First-principles data

LaRhAuGa2 [P4/nmm, no. 129] was studied in r2SCAN+rVV10, where its D(E) averaged from about 0.2 eV below to about 0.2 eV above E_F equals 0.734 states/eV per atom.

PuPt [Pm-3m] was studied in LDA (remark: doubtful: it includes the strain energy of another functional's geometry), where its structural energy difference relative to the Cmcm form equals 45.74 meV atom⁻¹.

ordered Sn0.75Si0.25O2 [C222, no. 21] was studied in vdW-DF2, where its harmonic mean of the directional hole effective masses equals 3.602 mₑ.

Ni2CuIn [Pmmn] was studied in r²SCAN, where its ΔE_f equals -0.07 eV atom⁻¹.

Ti5Mo3 [P4/mmm, no. 123] was studied in r2SCAN+rVV10 (remark: doubtful: it includes the strain energy of another functional's geometry), where its ΔE_f equals -0.03 eV atom⁻¹.

Sc2H2FBr3 [P3m1, no. 156] was studied in HSE06+BSE, where its lowest direct exciton binding energy equals 0.715 eV, its first bright exciton energy E_X equals 3.370 eV and its n at 589 nm including e–h interaction equals 2.433.

SrS3 [Aea2, no. 41] (biaxial ε_∥ = +1.2%, (001) plane) was studied in GGA-PBEsol, where its calculated minimum vertical band gap equals 0.857 eV.

Within r²SCAN, CdMnO3 [I4/mcm] (on the lattice of CdTiO3) is found to have a mean nearest-neighbour distance of 2.031 Å and a mean bond length between the Mn site and its 6 nearest neighbours of 1.953 Å.

As measured, Hf3Ge2 (P4/mbm) at ambient pressure has a band gap of 0 eV (metallic, no gap). Hf3Ge2 [P4/mbm, no. 127] (at p = 5 GPa) was studied in HSE03, where its calculated band-gap energy equals 0.00 eV.

C2N2Te3 [Pnma, no. 62] (at p = 0.5 GPa) was studied in rVV10, where its harmonic mean of the directional hole effective masses equals 0.676 mₑ.

Within GGA-PBEsol, Hf2IrSi2 [P4/mbm, no. 127] is found to have an atomic volume of 15.9 Å³/atom.

Zr3MoRu2Si3 [Amm2] was studied in GGA-PBEsol (remark: doubtful: the average over energy may be far from the value at the Fermi level itself, and can even change the other way), where its D(E) averaged from about 0.2 eV below to about 0.2 eV above E_F equals 0.351 states/eV per atom.

Ca2HfSc3Ir4 [C222] was studied in r²SCAN, where its ΔE_f equals -0.83 eV atom⁻¹.

Within GGA-PBEsol, Ba6Ni5O15 [R32, no. 155] (biaxial ε_∥ = -1%, (10-10) plane) is found to have a highest spin magnetic moment among all atomic sites of 1.488 Bohr magnetons, a strain-induced change in total energy of 2.065 meV atom⁻¹ and an average in-plane normal stress (+ tensile, − compressive) of -2.176 GPa.

Within AM05, Ag2SnS2Te [Cmc21, no. 36] is found to have an atomic volume of 26.7 Å³/atom.

Within rMS-RPBEl, ZnSnO3 [R32, no. 155] is found to have a CBM effective mass of 0.18 mₑ.

Pb2ZnGe2O7 [P-421m, no. 113] (at p = 9 GPa) was studied in HSE, where its calculated band-gap energy equals 3.30 eV.

Within rVV10, C6H4Br2O2S [Pc] (remark: doubtful) is found to have a CBM effective mass of 0.93 mₑ.

Cs2NaTa3O9 [P-3m1, no. 164] was studied in MACE-MPA-0 (machine-learned potential), where its stiffness matrix element C44 equals 113.1 GPa, its Poisson's ratio from the Hill-averaged bulk and shear moduli equals 0.241, its longitudinal sound speed in the polycrystalline material equals 6.367 km s⁻¹, its S-wave velocity of the polycrystalline material equals 3.717 km s⁻¹ and its elastic Debye temperature θ_D equals 512.6 K.

MnCr6Al6 [Immm] (on the lattice of MnCr6Ga6) was studied in GGA-PBEsol, where its D(E) averaged from about 0.4 eV below to about 0.4 eV above E_F equals 0.825 states/eV per atom and its highest spin magnetic moment among all atomic sites equals 3.279 Bohr magnetons.

Within HSE, VHf3S4Te4 [P3m1, no. 156] is found to have a D(E) averaged from about 0.4 eV below to about 0.4 eV above E_F of 0.172 states/eV per atom, a spin polarization P close to the Fermi level of 19.27 % and a highest spin magnetic moment among all atomic sites of 1.948 Bohr magnetons.

Within r²SCAN, PbGe3O8 [C2/m, no. 12] is found to have an atomic volume of 10.4 Å³/atom.

Within GGA-PBEsol, Co3Cu8 [C2/m, no. 12] is found to have a magnetic moment of 0.44 μ_B/atom.

MgGa6Al [P4/mmm] (at 2.5 GPa) was studied in OFR2, where its D(E) averaged from about 0.2 eV below to about 0.2 eV above E_F equals 0.363 states/eV per atom.